With HSE06, we obtain for the strontium titanium tin oxide Sr₃Ti₂SnO₉ (space group P-3m1) a calculated bandgap of 4.2 eV.
Calculations on anti-ReO3 Cu₃N (ε_biax = +2.25% in the (001) plane) with r2SCAN yield a V/N of 14 Å3/atom. Experiment gives unstrained Cu3N (Pm-3m) a volume of 13.87 Å³/atom (diffraction).
With PBEsol+DMFT, we obtain for TiSnS₂Se₂ (space group Pm) a long-time d-shell moment in the paramagnet (maximum over sites) of 0.037 μB, a highest instantaneous on-site magnetic moment of the d electrons of 1.435 μB and a quasiparticle mass enhancement of 1.023.
Calculations on the silver copper gallium oxide AgCuGa₂O₄ (space group P-6m2) (ε_biax = -3.6% in the (0001) plane) with LDA yield a V/N of 11 Å3/atom.
With LDA, we obtain for Zr2MoAu (space group Fm-3m) a ΔHf of -0.3 eV per atom.
With PBEsol, we obtain for Na₂ScSbSe₄ (space group P2/m) (remark: doubtful) a static k value of 26.
Calculations on the vanadium sulfide V₃S₂ (space group I4/mmm) (external pressure of 1.5 GPa) with HSE12s yield a mean density of states in a window of roughly ±0.2 eV centred on EF of 0.589 states/eV per atom.
Calculations on the chromium carbide CrC (space group Cmcm) (lattice parameters set to CrB values) with HSE06 yield a mean density of states in a window of roughly ±0.2 eV centred on EF of 0.379 states/eV per atom and an avg. Fermi velocity vF of 4.485 10⁵ m/s.
With HSE06, we obtain for the zinc nitride ZnN₆ (space group C2) a V/N of 15 Å3/atom.
With r2SCAN, we obtain for intermetallic Sc₂Co₂RuIr (space group C2/m) a total magnetic moment per atom of 0.6 Bohr magnetons per atom.
With PBEsol, we obtain for MgZnSe2 (space group P-4m2) (at 6 GPa) a V/N of 22 Å3/atom.
Calculations on the gallium aluminum arsenide Ga₃AlAs₄ (space group Pm) with LAK (remark: doubtful: it includes the strain energy of another functional's geometry) yield a ΔHf of -0.5 eV per atom.